Formula & Symmetry & System & Theory & Remark & Result & measured \\
\hline
In₂BSb₃ & Imm2, no. 44 & -1.2% uniaxial strain along [001] & PBE+D3(BJ) & - & volume per atom 28 A^3/atom & - \\
Sr2WReO6 & Fm-3m & - & DFT (PBE) & doubtful: it includes the strain energy of another functional's geometry & E_f -2.2 eV per atom & - \\
ZnHgCdTe₃ & Cm, no. 8 & - & PET-OMAD-S (machine-learned potential) & - & G_VRH 15.46 GPa; Young's modulus (Voigt–Reuss–Hill average) 41.41 GPa; Poisson's ratio (Voigt–Reuss–Hill average) 0.339; longitudinal sound speed in the polycrystalline material 3.112 km s⁻¹; polycrystalline shear wave velocity 1.536 km s⁻¹; elastic Debye temperature θD 161.4 K & - \\
InSe & I4/mcm, no. 140 & - & MACE-MPA-0 (machine-learned potential) & - & E_f -0.5 eV per atom & InSe (phase not stated): formation enthalpy = -28.2 kcal/mol (298 K, combustion calorimetry) \\
corundum-type Ti2O3 & R-3c & - & r2SCAN meta-GGA & - & volume per atom 10 A^3/atom & volume = 10.44 Å³/atom (diffraction) \\
K2Na2OI2 & I4/mmm & +5.4% shear strain between [100] and [001] & DFT (PBEsol) & - & elastic strain energy 1.426 meV per atom; shear stress σs 0.282 GPa & - \\
La4MnFe3O12 & P-1 & - & PBE+U & - & lattice parameter along the a axis 5.577 Å; unit-cell parameter b 5.709 Å; unit-cell edge length c 7.871 Å & - \\
AlGa₃PAs₃ & Cm, no. 8 & - & r2SCAN meta-GGA & - & lattice parameter along the a axis 13.17 Å; unit-cell parameter b 3.973 Å; unit-cell edge length c 6.874 Å; crystal density 4.614 g cm⁻³; average nearest-neighbor distance 2.409 Å; cell angle beta (conventional cell) 100.1 ° & - \\
MoS2 & - & sheet, +1.2% biaxial strain in its plane & r2SCAN meta-GGA & - & electron affinity (EA) 4.6 eV & - \\
NiMnCoFe₃ & P4mm, no. 99 & +3.6% shear strain between [001] and [110] & DFT-LDA & doubtful & magnetic moment per atom 0.5 Bohr magnetons per atom & - \\
ordered ZnCl₁.₅Br₀.₅ & P6̄m2, no. 187 & - & PBEsol+D3(BJ) & - & lowest zone-center optical phonon frequency (negative if imaginary) -31.80 cm⁻¹ & - \\
CdHgSTe & P3m1, no. 156 & -0.75% uniaxial strain along [11-20] & DFT (PBEsol) & - & average Poisson strain 0.272 % & - \\
WTiGe2 & Pmm2 & -1.5% uniaxial strain along [001] & r2SCAN meta-GGA & - & lattice parameter along the a axis 3.144 Å; unit-cell parameter b 4.096 Å; unit-cell edge length c 4.837 Å; crystal density 10.05 g cm⁻³; average nearest-neighbor distance 2.653 Å; distance from tungsten to the closest atom in its first coordination shell 2.643 Å & - \\
Ga4P3Sb & Amm2 & - & B3PW91 & - & theoretical band gap Eg 1.1 eV & - \\
RbRu2Ge2 & Fddd & +2% biaxial strain in the (100) plane & DFT (PBE) & - & longest Ru bond length in the first coordination shell 2.468 Å; relative change in the (100) interplanar spacing -2.669 % & - \\
Ti₂ZrHfN₄ & Pmmm, no. 47 & +1.6% biaxial strain in the (010) plane, other dimensions held & DFT (PBEsol) & - & average nearest-neighbor distance 2.191 Å; distance from zirconium to the closest atom in its first coordination shell 2.190 Å; longest Zr bond length in the first coordination shell 2.255 Å & - \\